Calculated properties

Cr1 S2 (#160) / LAK / hole mass (harmonic mean over directions) 1.489 m_e
Pt2 Sc1 Y1 (#225) / r²SCAN / density of states within about 0.2 eV of the Fermi level 0.548 states/eV per atom / mean Fermi velocity 7.537 10⁵ m/s
In4GaAs5 (I-4), (100) surface, 19.0 Å film / PET-MAD-S 1.6 (machine-learned potential) / surface energy 0.92 J/m2
ordered ScTa0.5Nb0.5Ge (#115), (001) facet, 7.4 Å thick film / HSE06 / calculated band gap 0.00 eV
Nb1 S1 (#164), Mn_Nb, site fraction 1/18 / SCAN+rVV10 / density of states within about 0.4 eV of the Fermi level 0.545 states/eV per atom / spin polarisation near the Fermi level -2.14 % / net spin moment of the cell 4.041 μB / largest spin moment on one atom 3.848 μB
Ca2 Rh2 Zn1 (#15), (100) facet, 14.1 Å thick film / PBEsol / surface energy 1.16 J/m2
Zr2Pt2Ga (C2/c), (010) surface, 8.4 Å film / r²SCAN / mean distance to the nearest neighbour 2.625 Å / distance between the film's outermost nuclei 6.717 Å / shortest distance between two atoms 2.536 Å
ordered MgSi0.5Ge0.5O3 (#12) / HSE06 / mean distance from Si to its 6 nearest neighbours 1.810 Å / mean distance from Ge to its 6 nearest neighbours 1.889 Å
C8 Mo1 Si7 (#119), Ge_Si (site 1 of 2), site fraction 1/14 / TM / density of states within about 0.4 eV of the Fermi level 0.147 states/eV per atom / spin polarisation near the Fermi level 22.04 % / net spin moment of the cell 3.764 μB / largest spin moment on one atom 1.376 μB
C8 La1 (#191), (10-11) facet, 9.5 Å thick film / LDA / density of states within about 0.2 eV of the Fermi level 0.267 states/eV per atom
Ni5GaSe8 (I-4m2) / PBEsol / density of states within about 0.4 eV of the Fermi level 0.612 states/eV per atom
Mg1 Ni3 (#194), (0001) facet, 8.2 Å thick film / SOGGA / density of states within about 0.2 eV of the Fermi level 1.207 states/eV per atom / spin polarisation near the Fermi level -59.44 % / largest spin moment on one atom 0.491 μB
Zr8N2O (C2/m), (010) surface, 7.6 Å film / r2SCAN+rVV10 / density of states within about 0.2 eV of the Fermi level 0.713 states/eV per atom
Au1 Cu4 La2 Si3 (#21), Ga_Si (5-fold site), site fraction 1/9 / r²SCAN / substitution energy 0.33 eV
double perovskite LiLa2NbO6 / SevenNet-l3i5+D3(BJ) (machine-learned potential) / bulk modulus 103 GPa
Al3 Cr2 (#213), (001) facet, 11.3 Å thick film / PBEsol (remark: doubtful) / density of states within about 0.2 eV of the Fermi level 0.781 states/eV per atom / largest spin moment on one atom 1.868 μB
Ca3 Mn2 O7 (#36) / r2SCAN+rVV10 (remark: not the ground state) / largest spin moment on one atom 2.583 μB
wolframite-type InVO4, Pb_In, site fraction 1/4 / LAK (remark: doubtful: it includes the strain energy of another functional's geometry) / substitution energy 2.38 eV
Ni2 Si2 Yb1 (#139) / optB86b-vdW / density of states within about 0.2 eV of the Fermi level 0.605 states/eV per atom
ordered RbAl0.25In0.75BiH (#156) / PBEsol+D3(BJ) (remark: doubtful: it includes the strain energy of another functional's geometry) / energy of mixing from RbInBiH and RbAlBiH in the P3m1 structure -0.504 meV/atom
As6 Bi1 K3 Se12 (#147), H_i⁰, 44-atom supercell / LDA / net spin moment of the cell 1 μB / largest spin moment on one atom 0.343 μB
Pd6Pt2In (Immm) / r²SCAN / bulk modulus 193 GPa
Ir4 Ni1 (#166), (10-11) facet, 9.3 Å thick film / PBEsol / surface energy 3.16 J/m2
ordered Hf0.2Zr0.2Ti0.6N (#107) / r2SCAN+SOC / density of states within about 0.4 eV of the Fermi level 0.404 states/eV per atom
Ti3Mo2Al (P4/mmm), (101) surface, 12.1 Å film / LDA / density of states within about 0.2 eV of the Fermi level 1.091 states/eV per atom
ZrSnS4, neutral Sn-on-Zr antisite in a sheet, 36-atom cell / HSE12s / calculated widest gap near the Fermi level 2.070 eV / calculated gap between filled and empty levels 2.070 eV
B1 Br2 K1 O3 Zn2 (#155), Cd_Zn, site fraction 1/14 / HSEsol / calculated widest gap near the Fermi level 5.052 eV / calculated gap between filled and empty levels 5.052 eV; vs experimental value: undoped B1 Br2 K1 O3 Zn2 (R32): optical gap = 6.01 eV (UV absorption edge)
thortveitite-type In2Si2O7, Pt_In, site fraction 1/6 / r²SCAN / net spin moment of the cell 1 μB / largest spin moment on one atom 0.603 μB
cubic CeO2, Hf_Ce, site fraction 1/8 / HSE06 / calculated widest gap near the Fermi level 3.531 eV / calculated gap between filled and empty levels 3.531 eV; vs experimental value: undoped CeO2 (Fm-3m): band gap = 3.2 eV (bulk)
F6 Ge1 Te2 Zn3 (#5), V_F⁰ (site 3 of 3), 36-atom supercell / HSE06 / mean outward shift of the defect site's first shell of neighbours -0.017 Å / largest shift of a host atom 0.121 Å
Al1 Cu4 Sc5 (#123) / PBEsol / density of states within about 0.2 eV of the Fermi level 0.678 states/eV per atom / shear modulus (Hill average) 46.51 GPa / Young's modulus (Hill average) 119.8 GPa / elastic constant C11 139.8 GPa / elastic constant C12 69.32 GPa / elastic constant C13 74.02 GPa
T′-La2CuO4 (#139), P_Cu, site fraction 1/5 / r²SCAN / density of states within about 0.4 eV of the Fermi level 0.113 states/eV per atom